formula	symmetry	case	functional	remark	result	observed
KLaO₂	P6₃/mmc	-	SevenNet-l3i5 (machine-learned potential)	-	volume 19.0 Å³/atom	KLaO2 (R-3m): volume 18.49 Å³/atom (diffraction)
BiLa₄S₄Sb	P4/mmm	-	MACE-MPA-0 (machine-learned potential)	-	volume 30.4 Å³/atom	-
Ga5AlN2As4	Cm	+3% uniaxial strain along [001]	PET-OMAD-S (machine-learned potential)	-	volume 18.5 Å³/atom	-
CoIr₂Y₂	Immm	at 15 GPa	TPSS	-	net moment 0.23 μB/atom	-
As₂B₃GaNP	Cm	-	r²SCAN	-	mean distance from the B site to its first shell of neighbours 1.642 Å	-
Cu₂O₅Sr₃	Cmmm	-	SevenNet-l3i5 (machine-learned potential)	-	lowest optical phonon at the zone centre (negative if imaginary) -35.72 cm⁻¹	-
Se₆Sn₂Ti	-	nanosheet	PBEsol	-	work function 5.70 eV	-
Ba₂LaNbO₆	C2/m	+3% shear strain between [010] and [100]	HSE06	-	mean distance to the nearest neighbour 2.172 Å; shortest distance from Ba to its first shell of neighbours 2.695 Å; longest distance from Ba to its first shell of neighbours 2.950 Å	-
Li2ScMnSe4	P2/m	-	AM05	doubtful: it includes the strain energy of another functional's geometry	energy of formation -1.17 eV/atom	-
PdPtRu₆	Fm3̄m	-	PET-OMat-S (machine-learned potential)	-	energy of formation 0.16 eV/atom	-
YHfNO2	I212121	at 10 GPa	HSE06+BSE	-	refractive index at 589 nm with excitons 2.397	-
HfO₅SeZr	Pm	-1.5% uniaxial strain along [010], other dimensions held	r2SCAN50	-	calculated smallest direct gap 4.326 eV	-
C₁₄H₁₄Cl₂HgN₂O	P1̄	-	HSE06+D3	-	calculated smallest direct gap 3.051 eV	-
Cu₄P₃S₄	P1̄	on the lattice of Cu4P3Se4	PBEsol	-	hole mass (harmonic mean over directions) 1.377 m_e	-
silicon arsenide	Pnnm	at 8 GPa	HSE06	-	volume 18.2 Å³/atom	-
Cd₂MgTe₃	C2	-	r²SCAN	-	volume 31.0 Å³/atom	-